compound & space group & system & method & remark & highest zone-center phonon frequency [cm⁻¹] & observed \\
\hline
CaMg2BiAs & P3m1 & - & PET-OMAD-S (machine-learned potential) & without LO-TO splitting & 252 & - \\
chalcopyrite CuInS$_2$ & I$\bar{4}$2d, #122 & at 3 GPa & PBEsol & without LO-TO splitting & 338 & CuInS2 (I-42d) at ambient pressure: highest zone-centre phonon 328 cm⁻¹ (infrared spectroscopy) \\
Cu$_2$MnNi & I4/mmm, #139 & on the lattice of MnPtCu2 & HSE06 & without LO-TO splitting & 216 & - \\
AlO$_6$Pb$_2$Ta & Fm$\bar{3}$m, #225 & at 3 GPa & PBEsol & without LO-TO splitting & 844 & - \\
Si3Ge2Sn & I-4m2 & -2.4% uniaxial strain along [001] & r2SCAN & without LO-TO splitting & 463 & - \\
chalcopyrite As$_2$CdSi & - & -1% biaxial strain in the (100) plane & PET-MAD-S 1.6 (machine-learned potential) & without LO-TO splitting & 386 & - \\
Br$_2$CY$_2$ & R$\bar{3}$m, #166 & +1.2% shear strain between [11-20] and [0001] & r2SCAN+D3(BJ) & without LO-TO splitting & 516 & - \\
LuN$_2$Ti & R$\bar{3}$m, #166 & on the lattice of YTiN2 & HSE06 & without LO-TO splitting & 589 & - \\
Sc3S2 & R-3m & +6.75% shear strain between [11-20] and [0001] & PET-OMat-S (machine-learned potential) & without LO-TO splitting & 352 & - \\
C$_4$SiTiV$_2$ & P3m1, #156 & +1.5% uniaxial strain along [0001] & HSE06 & without LO-TO splitting & 754 & - \\
ordered In$_{0.5}$Ga$_{0.5}$Sb & P3m1, #156 & - & PBEsol & without LO-TO splitting & 205 & - \\
zinc-blende CdSe & F-43m & -3% biaxial strain in the (110) plane, other dimensions held & PBEsol & without LO-TO splitting & 188 & unstrained CdSe (zincblende, F-43m): zone-centre TO phonon 169 cm⁻¹ (300 K) \\